PBEsol predicts that Cs4SrCaMg2Bi4 (Ama2) (remark: doubtful) has a directionally averaged hole effective mass (harmonic mean) of 0.682 mₑ.
PBEsol predicts that Mn3P4 (Immm) has a length of lattice vector a of 2.728 Å, a b lattice parameter of 3.621 Å, a c of 17.54 Å, a ρ of 5.532 g/cm³ and a ⟨d_NN⟩ of 2.362 Å.
WC predicts that Ni3CoSiGe (P3m1) (at 9 GPa) has a density of states N(E) averaged over approximately E_F ± 0.2 eV of 0.548 states/eV per atom.
PET-MAD-S 1.6 (machine-learned potential) gives MoBaS3 (Pm-3m) a longitudinal wave speed c_L in a polycrystal of 5.461 km s⁻¹, a polycrystalline transverse sound velocity of 2.896 km s⁻¹ and a Debye temperature from elastic constants of 345.4 K.
r2SCAN predicts that Zn2Cu4SiGeS8 (C2) (+1% uniaxial deformation along [010]) has a cell volume per atom of 18.3 Å3/atom.
r2SCAN gives Pd4Ni2Ge3 (Amm2) (-1% (001) biaxial strain) a length of lattice vector a of 3.139 Å, a b lattice parameter of 11.74 Å, a c of 6.841 Å, a ρ of 10.03 g/cm³, a ⟨d_NN⟩ of 2.470 Å and a min. Ni–1NN distance of 2.570 Å.
HSE06 predicts that SrAg4Zn (P-6m2) (+3% biaxial strain in the (0001) plane) has a cell volume per atom of 22.6 Å3/atom.
MS-PBEl predicts that Sr2CuAuO4 (C2/m) has a m_e* of 1.60 mₑ.
PBEsol gives ZnCu2CrN (P4/mmm) (-3% (001) biaxial strain) a computed E_g of 0.00 eV.
Experimentally, In2Ba2O5 (Ima2) has a = 16.754, b = 6.105, c = 5.973 Å (diffraction, on the paper's own axes). r2SCAN predicts that brownmillerite In2Ba2O5 (+0.5% (001) biaxial strain) has a length of lattice vector a of 16.79 Å, a b lattice parameter of 6.177 Å, a c of 5.964 Å, a ρ of 6.274 g/cm³, a ⟨d_NN⟩ of 2.222 Å and a min. O–1NN distance of 2.051 Å.
MACE-MPA-0 (machine-learned potential) predicts that SnGd3S (Pm-3m) has a formation energy of -1.01 eV/atom.
HSE06 predicts that Cd2Ba (Imma) has a compression modulus of 27 GPa.
HSE12 predicts that FeTa7 (I4/mmm) has a computed E_g of 0.00 eV.
LDA gives WAlO4 (Cmmm) (+1.5% uniaxial strain along [010]) a density of states N(E) averaged over approximately E_F ± 0.2 eV of 0.223 states/eV per atom.
HSE06+D3 gives C7H8O2Te (P-1) a length of lattice vector a of 7.911 Å, a b lattice parameter of 8.027 Å, a c of 8.086 Å, a ρ of 2.107 g/cm³, a ⟨d_NN⟩ of 1.201 Å and a min. O–1NN distance of 1.236 Å.
HSE06 predicts that CuPd3Mg4 (Cmcm) has a density of states N(E) averaged over approximately E_F ± 0.4 eV of 0.291 states/eV per atom.
LDA gives ZrHf5Se3 (R3) (cell parameters taken from Hf5ZrS3) a density of states N(E) averaged over approximately E_F ± 0.2 eV of 0.238 states/eV per atom.
PET-OMat-S (machine-learned potential) predicts that Al8Cu4Rh3Co (Imm2) (+0.75% (001) biaxial strain) has a cell volume per atom of 13.4 Å3/atom.
r2SCAN predicts that Cr2Ta3 (I4/mmm) has a cell volume per atom of 15.3 Å3/atom.
PBEsol predicts that Cs3RbS2 (P-4m2) has a compression modulus of 16 GPa.
HSE12s predicts that Cr2Se2ClI (Pmm2) (+3% (001) biaxial strain) has a magnetic moment per atom of 1.00 Bohr magnetons per atom.
r2SCAN+D3(BJ) gives Sb3AsTe3 (R-3m) a length of lattice vector a of 4.209 Å, a c of 83.19 Å, a ρ of 6.424 g/cm³ and a ⟨d_NN⟩ of 2.947 Å.
PBEsol predicts that Ag3Ta (I4/mmm) (cell parameters taken from TaPd3) has an elastic stiffness constant C13 of 236.4 GPa, an elastic stiffness constant C33 of 300.9 GPa, an elastic stiffness constant C44 of 106.0 GPa and a Poisson's ratio from the Hill-averaged bulk and shear moduli of 0.409.
PET-OMat-S (machine-learned potential) predicts that Cu2BaP2 (I4/mmm) (+1.2% (100) biaxial strain) has a cell volume per atom of 19.7 Å3/atom.
HSE06 predicts that Mo3Ti4 (Cm) (+1% (010) biaxial strain) has a computed E_g of 0.00 eV.
r2SCAN predicts that AgPd2Hg (Fm-3m) has a density of states N(E) averaged over approximately E_F ± 0.2 eV of 0.256 states/eV per atom and an average v_F of 8.357 10⁵ m/s.
r2SCAN gives ZrLa (Pm-3m) (remark: doubtful) a density of states N(E) averaged over approximately E_F ± 0.2 eV of 1.477 states/eV per atom and an average v_F of 3.073 10⁵ m/s.
PET-OMat-S+D3(BJ) (machine-learned potential) predicts that CoCs2SeSF (Cm) (-1% uniaxial deformation along [11-20]) has a strain energy per atom of 0.489 meV/atom and a uniaxial stress (tension positive) of -0.621 GPa.
r2SCAN predicts that Ni4Fe5Si3 (Imm2) has a density of states N(E) averaged over approximately E_F ± 0.4 eV of 0.537 states/eV per atom, a spin polarization near E_F of -32.39 % and a max. atomic spin moment m_s of 2.983 Bohr magnetons.
PBEsol gives Co2Ir (P-3m1) (+1.6% (0001) biaxial strain) a density of states N(E) averaged over approximately E_F ± 0.4 eV of 1.267 states/eV per atom, a max. atomic spin moment m_s of 1.656 Bohr magnetons, a strain energy per atom of 11.34 meV/atom and a mean biaxial stress (tension positive) of 9.469 GPa.
TPSS gives ZrTiHfS3Se3 (R3) (remark: doubtful: it includes the strain energy of another functional's geometry) a formation energy of -1.40 eV/atom.
LDA gives Sn2Co4Fe3 (P-3m1) (cell parameters taken from Fe3Co4Ge2) a density of states N(E) averaged over approximately E_F ± 0.2 eV of 1.234 states/eV per atom, a spin polarization near E_F of -64.83 % and a max. atomic spin moment m_s of 2.472 Bohr magnetons.